Simulation summary

Sr substituting for Ba in Ba2AuSb in P4/mmm (25% Sr) was studied in HSE06, where its density of states within about 0.4 eV of the Fermi level equals 0.288 states/eV per atom.
The point defect Zn_Al in purple plague (Al2Au) in Fm-3m (1/16 substitution) was studied in SCAN, where its density of states within about 0.4 eV of the Fermi level equals 0.294 states/eV per atom.
Within HSE12, Pb4Ag3LiTe4F4 in I-42m is found to have a calculated band gap of 1.77 eV.
Within HISS, a (100) surface slab of AgBS2 (film thickness ~13 Å, plane indexed on the ordered lattice) is found to have a calculated smallest direct gap of 2.792 eV.
Ru5MnLa3Sb6 in P2 (far configuration) was studied in r²SCAN, where its density of states within about 0.4 eV of the Fermi level equals 0.637 states/eV per atom, its spin polarisation near the Fermi level equals -8.22 %, its net spin moment of the cell equals 6.987 μB and its largest spin moment on one atom equals 3.935 μB.
Within LDA, the point defect Sb_Sn in BiSnCu in F-43m (1/8 substitution) is found to have a calculated gap between filled and empty levels of 0.000 eV.
A (100)-oriented surface of CdCa2AsSb in Cmc2_1 (8.8 Å thick film) was studied in HSE06, where its electron affinity equals 2.85 eV.
Within r²SCAN, CoRh3Sb8 in P1 is found to have an energy of formation of -0.41 eV/atom.
Within r²SCAN, the point defect Fe_Rh in Sn2AuRh in P-3m1 (1/9 substitution) is found to have a lattice constant a of 4.170 Å, a lattice constant c of 5.490 Å, a mean distance from the doped site to its 8 nearest neighbours of 2.703 Å and a change in volume per atom of 0.048 %.
Fe substituting for Ir (site 1 of 3) in Ir5Al in Cmmm (1 in 30) was studied in PET-OMat-S (machine-learned potential), where its substitution energy equals 0.23 eV.
The point defect P_S (5-fold site) in AuLaS2 in Pbcm (1/16 substitution) was studied in HSE06, where its substitution energy equals 2.57 eV.
Pd2RhNi7 in C2 was studied in HSE06, where its volume equals 12.7 Å³/atom.
The point defect V_O^0 (site 2 of 5) in Fe2B2O5 in P-1 (36-atom simulation cell, with respect to the elemental phases) was studied in r²SCAN (remark: doubtful: it includes the strain energy of another functional's geometry), where its defect formation energy equals 5.28 eV.
Within HSE06, a (100)-oriented surface of Zr4N3 in I4/mmm (6.8 Å thick film) is found to have a calculated band gap of 0.00 eV.
Within GGA-PBEsol, the point defect V_Te^0 in GaSc5Te4 in I4/m (30-atom simulation cell, with respect to the elemental phases) is found to have a defect formation energy of 3.56 eV.
A (010) film of FrNa2Bi (about 8 Å thick (on the ordered crystal's own axes)) was studied in GGA-PBEsol, where its lattice constant a equals 5.478 Å, its lattice constant b equals 7.856 Å, its mean distance to the nearest neighbour equals 3.351 Å and its height between the outermost atoms equals 6.597 Å.
Within r2SCAN+SOC, the point defect F_C in TaTi3C2 in P6_3/mmc (1/16 substitution) is found to have a density of states within about 0.4 eV of the Fermi level of 0.607 states/eV per atom.
The point defect O_C (5-fold site) in Hf2Al2Ti2C5 in R-3m (1/15 substitution) was studied in MACE-MPA-0 (machine-learned potential), where its substitution energy equals -4.80 eV.
Within r²SCAN, Ir substituting for Ru in Nb2RuCo3 in P63/mmc (1 in 6) is found to have a lattice constant a of 4.763 Å, a lattice constant c of 8.269 Å, a mean distance from the doped site to its 6 nearest neighbours of 2.512 Å and a change in volume per atom of 0.256 %.
Ag3CdPt in Cm was studied in HSE06, where its calculated band gap equals 0.00 eV.
La2InScSe6 in Pm was studied in OFR2, where its hole mass (harmonic mean over directions) equals 0.555 m_e.
Within TASK, a (100)-oriented surface of IrB in Cmcm (8.1 Å thick film) is found to have a density of states within about 0.2 eV of the Fermi level of 0.262 states/eV per atom.
Al5CuRu4 in P4/m was studied in SevenNet-0 (machine-learned potential), where its volume equals 13.4 Å³/atom.
A neutral Sc vacancy in Mg3Sc3Rh2 in P-62m (24-atom cell, from the pure elements) was studied in r2SCAN+SOC (remark: doubtful: it includes the strain energy of another functional's geometry), where its defect formation energy equals 2.91 eV.
A sheet of 1T-HfS2 in P-3m1 (2 layers) was studied in PBE0@PBE, where its electron affinity equals 4.44 eV.
Cu substituting for Hf in HfSe3 in P21/m (1 in 8) was studied in r2SCAN+rVV10, where its lattice constant a equals 5.427 Å, its lattice constant b equals 3.717 Å, its lattice constant c equals 9.503 Å, its mean distance from the doped site to its 8 nearest neighbours equals 2.849 Å and its change in volume per atom equals 0.575 %.
The point defect H_i^0 in Sn3La3Ca2 in P6_3/mcm (32-atom host supercell) was studied in HSE06, where its density of states within about 0.4 eV of the Fermi level equals 0.321 states/eV per atom.
Pd13Al9 in P-3m1 was studied in LDA, where its density of states within about 0.4 eV of the Fermi level equals 0.316 states/eV per atom.
A (100)-oriented surface of Ir4FeRu4 in I4/mmm (8.0 Å thick film) was studied in r²SCAN, where its density of states within about 0.2 eV of the Fermi level equals 1.090 states/eV per atom, its spin polarisation near the Fermi level equals -8.02 % and its largest spin moment on one atom equals 3.201 μB.
The point defect N_O (site 1 of 4) in Rb2Se2O7 in C2/c (1/28 substitution) was studied in r²SCAN, where its net spin moment of the cell equals 1 μB and its largest spin moment on one atom equals 0.694 μB.
BiBr3 in R-3 was studied in r2SCAN+D3(BJ), where its volume equals 35.6 Å³/atom. Experimentally, BiBr3 (C2/m) has a volume of 36.37 Å³/atom (diffraction).
The point defect As_In in InPd in Pm-3m (1/16 substitution) was studied in r2SCAN+SOC, where its density of states within about 0.4 eV of the Fermi level equals 0.320 states/eV per atom.